Calculated properties

Within r2SCAN meta-GGA, α-NbPd3 (-3% biaxial strain in the (110) plane) is found to have a length of lattice vector a of 3.906 Å, a c of 7.787 Å, a crystal density of 11.54 g/cm³, an average nearest-neighbor distance of 2.679 Å, a shortest Nb nearest-neighbour distance of 2.679 Å and a longest Nb–X distance (X = first-shell neighbor) of 2.842 Å. Experimentally, unstrained NbPd3 (I4/mmm) has a = 3.87, c = 7.96 Å (diffraction).

GeMg4O5 (space group I4/mmm) (at 10 GPa) was studied in r2SCAN meta-GGA, where its length of lattice vector a equals 3.008 Å, its c equals 21.30 Å, its crystal density equals 4.305 g/cm³, its average nearest-neighbor distance equals 2.050 Å, its shortest Mg nearest-neighbour distance equals 2.019 Å and its longest Mg–X distance (X = first-shell neighbor) equals 2.247 Å.

Pb2Sn2SeS3 (space group Cmmm) (-0.5% uniaxial strain along [001]) was studied in r2SCAN meta-GGA, where its length of lattice vector a equals 8.431 Å, its b-axis lattice constant equals 11.91 Å, its c equals 4.181 Å, its crystal density equals 6.539 g/cm³, its average nearest-neighbor distance equals 2.952 Å and its shortest Se nearest-neighbour distance equals 3.005 Å.

Y5Ge3 (space group P6_3/mcm) was studied in r2SCAN meta-GGA, where its length of lattice vector a equals 8.493 Å, its c equals 6.439 Å, its crystal density equals 5.469 g/cm³ and its average nearest-neighbor distance equals 2.956 Å. Measurements on it find a = 8.471, c = 6.35 Å (D8_8 (Mn5Si3 type), powder x-ray diffraction) and a density of 5.4 g/cm³ (hexagonal).

Within GGA-PBEsol, MnRu2As (space group P4/mmm) (spins parallel) is found to have a length of lattice vector a of 4.162 Å, a c of 3.069 Å, a crystal density of 10.37 g/cm³ and an average nearest-neighbor distance of 2.585 Å.

Within r2SCAN+rVV10, BaSnO2 (space group Pmmn) (remark: doubtful: two programs disagree under rev-vdW-DF2) is found to have a length of lattice vector a of 3.930 Å.

C7H5P (space group Pc) (+0.5% uniaxial strain along [010]) was studied in HSE06+D3, where its length of lattice vector a equals 4.031 Å, its b-axis lattice constant equals 5.798 Å, its c equals 13.96 Å, its crystal density equals 1.229 g/cm³, its average nearest-neighbor distance equals 1.163 Å and its shortest P nearest-neighbour distance equals 1.715 Å.

Cd2HgZnS4 (space group Pm) (+1.5% biaxial strain in the (001) plane) was studied in r2SCAN meta-GGA, where its length of lattice vector a equals 6.778 Å, its b-axis lattice constant equals 4.124 Å, its c equals 6.970 Å, its crystal density equals 5.277 g/cm³, its average nearest-neighbor distance equals 2.456 Å and its shortest Hg nearest-neighbour distance equals 2.551 Å.

PbSiC2 (space group Pmm2) (at 0.5 GPa) was studied in r2SCAN+rVV10, where its length of lattice vector a equals 2.669 Å, its b-axis lattice constant equals 3.131 Å, its c equals 7.422 Å, its crystal density equals 6.942 g/cm³, its average nearest-neighbor distance equals 1.888 Å and its shortest Pb nearest-neighbour distance equals 2.520 Å.

Ta3W13 (space group Amm2) (at 2.5 GPa) was studied in r2SCAN meta-GGA, where its length of lattice vector a equals 6.366 Å, its b-axis lattice constant equals 9.008 Å, its c equals 9.015 Å, its crystal density equals 18.84 g/cm³, its average nearest-neighbor distance equals 2.743 Å and its shortest Ta nearest-neighbour distance equals 2.753 Å.

Within r2SCAN meta-GGA, wurtzite ZnPo is found to have a length of lattice vector a of 4.463 Å, a c of 7.347 Å, a crystal density of 7.191 g/cm³, an average nearest-neighbor distance of 2.738 Å, a shortest Zn nearest-neighbour distance of 2.738 Å and a longest Zn–X distance (X = first-shell neighbor) of 2.746 Å. Measurements on ZnPo (sphalerite, F-43m) find a density of 7.2 g/cm³.

CrO2Cl2 (space group P2_1) (at 1 GPa) was studied in HSE06+D3, where its length of lattice vector a equals 6.316 Å, its b-axis lattice constant equals 4.863 Å, its c equals 6.998 Å, its crystal density equals 2.494 g/cm³, its average nearest-neighbor distance equals 1.765 Å and its shortest O nearest-neighbour distance equals 1.550 Å.

Within r2SCAN meta-GGA, HfPd2Al (space group P6_3/mmc) is found to have a length of lattice vector a of 4.262 Å, a c of 8.529 Å, a crystal density of 10.36 g/cm³ and an average nearest-neighbor distance of 2.633 Å.

InGa2Al4P7 (space group Imm2) was studied in r2SCAN meta-GGA, where its length of lattice vector a equals 3.904 Å, its b-axis lattice constant equals 3.907 Å, its c equals 38.74 Å, its crystal density equals 3.254 g/cm³ and its average nearest-neighbor distance equals 2.381 Å.

Fe3Ir4Si (space group I4/mmm) was studied in r2SCAN meta-GGA, where its length of lattice vector a equals 4.008 Å, its c equals 13.22 Å, its crystal density equals 15.09 g/cm³ and its average nearest-neighbor distance equals 2.570 Å.

AuAg4CuSn4 (space group Pm) was studied in GGA-PBEsol, where its length of lattice vector a equals 5.921 Å, its b-axis lattice constant equals 4.622 Å, its c equals 7.598 Å, its crystal density equals 9.375 g/cm³, its average nearest-neighbor distance equals 2.764 Å and its lattice angle β of the conventional cell equals 96.39 deg.

Mn3Ir (space group Pm-3m) was studied in r2SCAN meta-GGA, where its length of lattice vector a equals 3.921 Å, its crystal density equals 9.833 g/cm³ and its average nearest-neighbor distance equals 2.773 Å. When Mn3Ir (Pm-3m) is measured, a = 3.77 Å and the density is 11070 kg/m³, or 11.07 g/cm³ (L12 (AuCu3 type)).

Cu2SiSe3 (space group Cc) (+3% biaxial strain in the (100) plane) was studied in r2SCAN meta-GGA, where its length of lattice vector a equals 6.591 Å, its b-axis lattice constant equals 12.08 Å, its c equals 6.880 Å, its crystal density equals 5.037 g/cm³, its average nearest-neighbor distance equals 2.344 Å and its shortest Se nearest-neighbour distance equals 2.263 Å. Experiment gives Cu2SiSe3 (Cc) a = 6.669, b = 11.797, c = 6.633 Å (single crystal, single-crystal X-ray diffraction, on the paper's own axes). Experiment gives unstrained Cu2SiSe3 (β, monoclinic, Cc) a density of 5.15 g/cm³.

Within HSE06+D3, C28H30O2S2 (space group P-1) (at 2 GPa) is found to have a length of lattice vector a of 4.712 Å, a b-axis lattice constant of 7.661 Å, a c of 14.60 Å, a crystal density of 1.482 g/cm³, an average nearest-neighbor distance of 1.164 Å and a shortest O nearest-neighbour distance of 1.217 Å. Measurements on C28H30O2S2 (P-1) find a = 5.118, b = 7.873, c = 15.815 Å (single crystal, 293 K, single-crystal X-ray diffraction, on the paper's own axes).

Within GGA-PBEsol, InCuO (space group Cmme) (at 2.5 GPa) is found to have a length of lattice vector a of 5.968 Å, a b-axis lattice constant of 8.745 Å, a c of 3.594 Å, a crystal density of 6.882 g/cm³, an average nearest-neighbor distance of 1.988 Å and a shortest O nearest-neighbour distance of 1.827 Å.

Within r2SCAN meta-GGA, WO3 (space group P-42_1m) is found to have a length of lattice vector a of 7.595 Å, a c of 3.888 Å, a crystal density of 6.865 g/cm³, an average nearest-neighbor distance of 1.798 Å, a shortest O nearest-neighbour distance of 1.777 Å and a longest O–X distance (X = first-shell neighbor) of 2.013 Å. In experiments on WO3 (P21/c), the density is 7.16 g/cm³.

Within r2SCAN meta-GGA, Sr3Al (space group P4/mmm) is found to have a length of lattice vector a of 4.063 Å, a c of 10.45 Å, a crystal density of 2.791 g/cm³ and an average nearest-neighbor distance of 3.593 Å.

Within GGA-PBEsol, Ti2FeIr2PdZnGa (space group I2_12_12_1) (+2.4% uniaxial strain along [100]) is found to have a length of lattice vector a of 5.866 Å, a b-axis lattice constant of 5.959 Å, a c of 12.49 Å, a crystal density of 11.83 g/cm³, an average nearest-neighbor distance of 2.581 Å and a shortest Zn nearest-neighbour distance of 2.592 Å.

Within GGA-PBEsol, Fe4IrAl5 (space group P4/mmm) (-0.8% biaxial strain in the (001) plane) is found to have a length of lattice vector a of 2.860 Å, a c of 14.42 Å, a crystal density of 7.747 g/cm³, an average nearest-neighbor distance of 2.472 Å, a shortest Al nearest-neighbour distance of 2.456 Å and a longest Al–X distance (X = first-shell neighbor) of 3.173 Å.

Within r2SCAN meta-GGA, WIr5 (space group Amm2) (+1.2% biaxial strain in the (100) plane) is found to have a length of lattice vector a of 4.364 Å, a b-axis lattice constant of 2.791 Å, a c of 14.52 Å, a crystal density of 21.50 g/cm³, an average nearest-neighbor distance of 2.706 Å and a shortest W nearest-neighbour distance of 2.708 Å.

Within r2SCAN meta-GGA, MnFe3Pd3Ni (space group Pmm2) (at 2 GPa) is found to have a length of lattice vector a of 2.712 Å, a b-axis lattice constant of 3.627 Å, a c of 10.79 Å, a crystal density of 9.393 g/cm³, an average nearest-neighbor distance of 2.607 Å and a shortest Fe nearest-neighbour distance of 2.561 Å.

Within HSE06 hybrid DFT, CsKMoOF5 (space group Imm2) is found to have a length of lattice vector a of 6.375 Å, a b-axis lattice constant of 6.321 Å, a c of 9.260 Å, a crystal density of 3.373 g/cm³, an average nearest-neighbor distance of 2.131 Å and a shortest Cs nearest-neighbour distance of 3.135 Å.

Within r2SCAN meta-GGA, Mg2Zn3SSe4 (space group R3m) is found to have a length of lattice vector a of 4.033 Å, a c of 49.77 Å, a crystal density of 4.211 g/cm³, an average nearest-neighbor distance of 2.446 Å, a shortest Zn nearest-neighbour distance of 2.333 Å and a longest Zn–X distance (X = first-shell neighbor) of 2.470 Å.

Within GGA-PBEsol, TeS (space group P1) (at 1.5 GPa) is found to have a length of lattice vector a of 3.957 Å, a b-axis lattice constant of 4.033 Å, a c of 10.52 Å, a crystal density of 5.412 g/cm³, an average nearest-neighbor distance of 2.397 Å and a longest S–X distance (X = first-shell neighbor) of 2.556 Å.

Within r2SCAN meta-GGA, TiGa2 (space group Cmmm) (+2.4% uniaxial strain along [010]) is found to have a length of lattice vector a of 3.836 Å, a b-axis lattice constant of 12.43 Å, a c of 3.932 Å, a crystal density of 6.634 g/cm³, an average nearest-neighbor distance of 2.670 Å and a shortest Ti nearest-neighbour distance of 2.686 Å.

Within r2SCAN meta-GGA, Pb4Sn4SeTe7 (space group R3m) (at 6 GPa) is found to have a length of lattice vector a of 4.374 Å, a c of 85.67 Å, a crystal density of 7.987 g/cm³, an average nearest-neighbor distance of 3.068 Å, a shortest Sn nearest-neighbour distance of 3.069 Å and a longest Sn–X distance (X = first-shell neighbor) of 3.084 Å.

HfOS (space group P2_13) was studied in r2SCAN meta-GGA, where its length of lattice vector a equals 5.681 Å, its crystal density equals 8.209 g/cm³, its average nearest-neighbor distance equals 2.240 Å, its shortest Hf nearest-neighbour distance equals 2.075 Å and its longest Hf–X distance (X = first-shell neighbor) equals 2.075 Å. In the lab, HfOS (P213) shows a = 5.682 Å (single crystal, X-ray diffraction).